Computed values

TiSn3S8 (R-3m), +3% [11-20] uniaxial strain / PBEsol / mean transverse strain -0.728 %
TaMo3S6Se2 (Pm), +1% biaxial strain parallel to (001) / GFN1-xTB (tight binding) / density of states within about 0.4 eV of the Fermi level 0.276 states/eV per atom / energy relative to the unstrained cell 2.001 meV/atom / mean in-plane stress, positive in tension 1.768 GPa
CuCo2Pd (P4mm) / LDA / net magnetic moment 0.8 μB/atom
Li3Te4TaO12 (P1), -2.25% biaxial strain parallel to (001) / GLLB-SC / hole mass (harmonic mean over directions) 2.368 m_e
huntite-type YGa3B4O12 / r2SCAN / volume 10 Å³/atom
BiIn3O6 (R3), +1% biaxial strain parallel to (0001) / PBEsol / mean electron effective mass 0.79 m_e
Ba2TiSnO6 (Fm-3m) / PBEsol / mean electron effective mass 0.47 m_e
MnCoPd3Fe3 (Pmm2) / SevenNet-l3i5 (machine-learned potential) / lowest optical phonon at the zone centre (negative if imaginary) 56.26 cm⁻¹
HfGeO4 (I-4m2) / PBEsol / mean electron effective mass 0.51 m_e
Cs2LiScCl6 (R-3m) / MACE-MPA-0 (machine-learned potential) / volume 29 Å³/atom; vs experiment: volume 27.66 Å³/atom (diffraction)
CdSe (P63/mmc) / PBE / density 6.637 g/cm³ / mean distance to the nearest neighbour 2.882 Å / lattice constant a 4.063 Å / lattice constant c 6.697 Å / mean distance from the Cd site to its 6 nearest neighbours 2.882 Å; vs experiment: CdSe (wurtzite, P63mc): density 5.6738 g/cm³ (298 K, X-ray density)
Cu2NiSn (Amm2), +2% biaxial strain in the (001) plane / PBE / density of states within about 0.2 eV of the Fermi level 0.430 states/eV per atom